{"formula": "ScIn₃S₆", "sg": "R3", "xc": "a photovoltaic cell's simulation (drift-diffusion, with HSE06's gap and AMSET on r²SCAN's bands)", "PCE under a 638 nm laser [%]": 0.00}
{"formula": "Ge2TeSe", "sg": "Pm", "xc": "r²SCAN+rVV10", "modulus of rigidity (G) [GPa]": 24.9, "Young's modulus [GPa]": 61}
{"formula": "Cu₆InO₈", "sg": "Fm3̄m", "xc": "DFT (r2SCAN)", "volume per atom [Å³ per atom]": 13}
{"formula": "NdNi₂Bi₂", "sg": "P4/nmm", "case": "(112) surface, spin polarization neglected", "xc": "DFT (r2SCAN)", "vacuum work function [eV]": 3.9}
{"formula": "MnFeGe", "sg": "P3̄m1", "case": "(112̄0) surface", "xc": "DFT (r2SCAN)", "surface energy [J/m^2]": 1.4}
{"formula": "Sc₂Ni₂Sn", "sg": "Cmmm", "case": "(131) surface, spin polarization neglected", "xc": "DFT (r2SCAN)", "surface energy [J/m^2]": 1.5}
{"formula": "Ti₅Te₄", "sg": "I4/m", "lab value": "volume = 21.65 Å³/atom (diffraction)", "xc": "r²SCAN+rVV10", "volume per atom [Å³ per atom]": 22}
{"formula": "LaGe", "sg": "Cmcm", "case": "(041) surface", "xc": "DFT (r2SCAN)", "surface energy [J/m^2]": 0.9}
{"formula": "Fe₃Pt₄Al", "sg": "P4/mmm", "case": "(113) surface", "xc": "DFT (r2SCAN)", "surface energy [J/m^2]": 1.9}
{"formula": "Ca₂(CN₂)I₂", "sg": "C2/m", "xc": "hybrid DFT (HSE06)", "calculated bandgap energy [eV]": 4.9}
{"formula": "SrZr(BO₃)₂", "sg": "R3̄", "case": "compare: mixture", "xc": "BEEF-vdW against the same mixture relaxed again", "E(compound) − E(competing-phase mixture) in BEEF-vdW [meV per atom]": -47}
{"formula": "S₂Br₂", "sg": "Aea2", "xc": "an optimally tuned hybrid (PBE-based, with a spin-orbit correction)", "calculated lowest direct band gap minus fundamental band gap from the optimally tuned hybrid [eV]": 0.19}
{"formula": "HgZnS₂", "sg": "R3m", "case": "(011̄8) surface", "xc": "DFT (r2SCAN)", "surface energy [J/m^2]": 0.3}
{"formula": "L12 Ni₃Pt", "case": "(221) surface", "xc": "DFT (r2SCAN)", "surface energy [J/m^2]": 2.1}
{"formula": "TcNi", "sg": "P4/mmm", "xc": "DFT (r2SCAN)", "formation enthalpy [eV/atom]": 0.0}
{"formula": "MnAlGe", "sg": "Fdd2", "lab value": "MnAlGe (Cu2Sb type, P4/nmm): saturation moment per atom = 0.567 μB", "xc": "DFT (r2SCAN)", "magnetization M [μB/atom]": 0.0}